Computed values

Formula & Space group & Case & observed & Functional & Result \\
\hline
K2NaAlH6 & Fm-3m & - & - & HSE06 & computed least direct gap 3.96 eV \\
silicon oxide phosphate (Si$_{5}$O(PO$_{4}$)$_{6}$) & R$\bar{3}$ & - & - & r2SCAN & electronic permittivity by r2SCAN 2.43 \\
Ba$_{2}$Ag$_{2}$Se$_{3}$ & R$\bar{3}$m & - & - & r2SCAN+rVV10 & volume 28.9 Å³/atom \\
BiY$_{3}$S$_{6}$ & Pm & - & - & r2SCAN with spin-orbit coupling & overall share of the conduction edge's spins on one axis in r2SCAN 88 %; valley splitting of the valence edge in r2SCAN 0.000 meV \\
romarchite (stannous oxide) & - & - & - & r2SCAN+U & net moment 0.00 μB/atom \\
SrLa4As2Te & I4/mcm & - & - & PBE & largest atomic moment 0.11 μB; magnetisation 0.06 T; size of the spin polarisation at Fermi level 2 %; lead of parallel spins over the best other order 0.8 meV per magnetic atom \\
PtLiK & P6$_{3}$/mmc & - & - & HSE06 & computed band gap 0.85 eV \\
PdScLu & Pnma & - & - & r2SCAN & energy of formation -0.67 eV/atom \\
lithium tetrahydroberyllate (Li$_{2}$BeH$_{4}$) & P2$_{1}$/c & - & - & r2SCAN & energy of formation -0.34 eV/atom \\
Hg$_{3}$Ag$_{2}$S$_{4}$ & Pban & - & - & r2SCAN+rVV10 & energy of formation -0.12 eV/atom \\
Ti$_{2}$LaBaO$_{6}$ & Fm$\bar{3}$m & - & - & r2SCAN+U & net moment 0.10 μB/atom \\
GdPb3 & Pm-3m & - & formation enthalpy = -180 kJ/mol (give or take 0.021, a preliminary result, at room temperature, by direct calorimetry) & r2SCAN & energy of formation -0.38 eV/atom \\
CdCl2-type nickel dichloride & R$\bar{3}$m & - & - & PBE+U+D3, of the electrons alone, at long wavelengths & refractive index 1.926; birefringence 0.239 \\
HfUO$_{4}$ & R$\bar{3}$m & - & - & r2SCAN+U & volume 12.2 Å³/atom \\
caesium sulphide (Cs$_{2}$S) & Pbca & - & - & HSE06 & computed least direct gap 2.98 eV \\
MnCr$_{2}$P & I$\bar{4}$2m & - & - & PBE & volume 11.3 Å³/atom \\
SnFe$_{2}$U$_{2}$ & P4/mbm & - & - & r2SCAN & net moment 0.24 μB/atom \\
NbHf$_{2}$LaO$_{8}$ & P2 & NM calculation & - & r2SCAN & computed band gap 3.92 eV \\
CsMnBr3 & P63/mmc & - & density = 4.33 g/cm³ (CsNiCl3 type, X-ray density) & r2SCAN+U+rVV10 & density 4.42 g/cm³; energy above competing phases -32 meV/atom \\
Bi$_{3}$Cd$_{4}$Cs & P4/mmm & - & - & r2SCAN & shear modulus 9 GPa; Young's modulus 25 GPa \\
HfPt3 & P63/mmc & - & - & r2SCAN & bulk modulus 250 GPa \\
CH3PCl3 & P1 & - & - & r2SCAN+D4 & volume 20.5 Å³/atom \\
diarsenic trioxide (As$_{2}$O$_{3}$) & C2 & - & As2O3 (P21/c): volume = 15.30 Å³/atom (diffraction) & r2SCAN+D4 & volume 16.8 Å³/atom \\
rubidium disulfide (Rb$_{2}$S$_{2}$) & Immm & - & - & G0W0 with the Bethe-Salpeter equation (from r2SCAN) & energy of the lowest direct exciton by G0W0 and the Bethe-Salpeter equation 2.74 eV; computed binding energy of the exciton that the optical gap counts 1.68 eV \\
BaAsBr & Pnma & - & - & PBE & density 5.09 g/cm³; energy above competing phases 58 meV/atom; cohesive energy 3.56 eV/atom \\
barium bismuthate (BaBiO$_{3}$) & I4/m & - & - & HSE06 & computed band gap 0.63 eV \\
Na2Li3AuS3 & C2/m & - & - & an optimally tuned hybrid with spin-orbit coupling & computed band gap 4.20 eV \\
K2Co2O5 & Fdd2 & - & - & r2SCAN+U & volume 15.8 Å³/atom \\
InHgPd$_{3}$Mg & P3m1 & - & - & r2SCAN & net moment 0.00 μB/atom \\
KNiIO6 & P312 & - & - & r2SCAN & volume 14.3 Å³/atom \\
hydrated lime (Ca(OH)$_{2}$) & Pmn2$_{1}$ & - & Ca(OH)2 (P-3m1): density = 2.3 g/cm³ (298 K), cohesive energy = 2097.9 kJ/mol (298 K, standard enthalpy of atomisation) & r2SCAN+rVV10 & density 2.42 g/cm³; cohesive energy 4.54 eV/atom \\
NiCu$_{4}$O$_{5}$ & C2/m & - & - & r2SCAN & computed least direct gap 0.30 eV \\